DFT results

Ga3AlN4 (Cm), (010) surface, 8.0 Å film
functional: WC
electron affinity: 3.88 eV

Si5GeC2Sn2 (Imm2)
functional: r2SCAN
remark: doubtful: it includes the strain energy of another functional's geometry
energy of mixing from Si5Ge3Sn2 and Si5C3Sn2 in the Imm2 structure: -40.49 meV/atom

MoTe2 (P21/m), sheet, 2 layers
functional: PBE+D3(BJ)
work function: 4.43 eV
experiment: MoTe2 (1T' (monoclinic), P21/m): work function = 4.5 eV (film, UPS)

HfSTe (P-1)
functional: r2SCAN+D3(BJ)
density: 6.979 g/cm³
mean distance to the nearest neighbour: 2.643 Å
mean distance from Te to its 3 nearest neighbours: 2.892 Å